Ba₂O₆SnTa (P4/mmm) (P = 12 GPa) was studied in r²SCAN-L, where its mean atomic volume equals 13.4 A^3/atom.
Within DFT (PBEsol), Al₃CuIrNiZr₃ (P-6) is found to have a density of electronic states g(E) within roughly 0.2 eV on either side of the Fermi level of 0.356 states/eV per atom, a modulus of rigidity (Hill average) of 72.88 GPa, a polycrystalline Young's modulus (Hill) of 188.3 GPa, an elastic stiffness coefficient c11 of 244.2 GPa, an elastic stiffness coefficient c12 of 78.74 GPa and an elastic stiffness coefficient c13 of 130.4 GPa.
LiRbS₂Zn (C2/c) (biaxially strained by +3% in the (100) plane) was studied in r2SCAN meta-GGA, where its unit cell dimension a equals 7.429 Å, its lattice constant b equals 11.51 Å, its length of lattice vector c equals 6.517 Å, its ρ_calc equals 3.211 g/cc, its average distance from each atom to its closest neighbor equals 2.611 Å and its minimum first-shell distance around Zn equals 2.379 Å.
Within optB86b-vdW, AsPbSr (Cmcm) is found to have a density of electronic states g(E) within roughly 0.2 eV on either side of the Fermi level of 0.379 states/eV per atom.
Within r²SCAN+D3(BJ)-ATM, K₃LuNb₂O₈ (P-3m1) is found to have a computed bandgap energy of 4.93 eV.
PtNiGeSi (Pmm2) was studied in HSE06 hybrid DFT (remark: without LO-TO splitting), where its highest-frequency Γ mode without LO–TO splitting equals 402 1/cm.
Mg2Pd2Sn (Immm) was studied in optB88-vdW, where its mean atomic volume equals 19.6 A^3/atom.
SSe₃TeZn₅ (Imm2) was studied in AM05 (remark: doubtful), where its harmonic mean of the directional hole effective masses equals 0.280 m0.
B₂CrV (Amm2) was studied in HSE06 hybrid DFT, where its computed bandgap energy equals 0.00 eV.
Within DFT (PBEsol), MgTiZn (P4/nmm) is found to have a density of electronic states g(E) within roughly 0.2 eV on either side of the Fermi level of 0.674 states/eV per atom, a modulus of rigidity (Hill average) of 44.27 GPa, a polycrystalline Young's modulus (Hill) of 109.6 GPa, an elastic stiffness coefficient c11 of 101.8 GPa, an elastic stiffness coefficient c12 of 54.27 GPa and an elastic stiffness coefficient c13 of 51.44 GPa.
SrMg2InSn (I4mm) was studied in HSE06 hybrid DFT (remark: doubtful: it includes the strain energy of another functional's geometry), where its ΔH_f equals -0.43 eV atom⁻¹.
Within ωB97X, CaMgS₂ (R-3m) is found to have a computed bandgap energy of 8.60 eV.
Within r2SCAN meta-GGA, ZnAlPSe (R3m) is found to have an average electron effective mass of 0.36 m0.
Within r²SCAN+D3(BJ), KRbPdH2 (Cmcm) is found to have an ε(0) of 8.5.
SnTi₂ (P6₃/mmc) (biaxially strained by +3% in the (0001) plane) was studied in r²SCAN+SOC, where its mean atomic volume equals 19.1 A^3/atom. As measured, unstrained SnTi2 (P63/mmc) has a volume of 17.81 Å³/atom (diffraction).
Within MACE-MPA-0 (machine-learned potential), CaRhSn (P4/nmm) is found to have a ΔH_f of -0.68 eV atom⁻¹.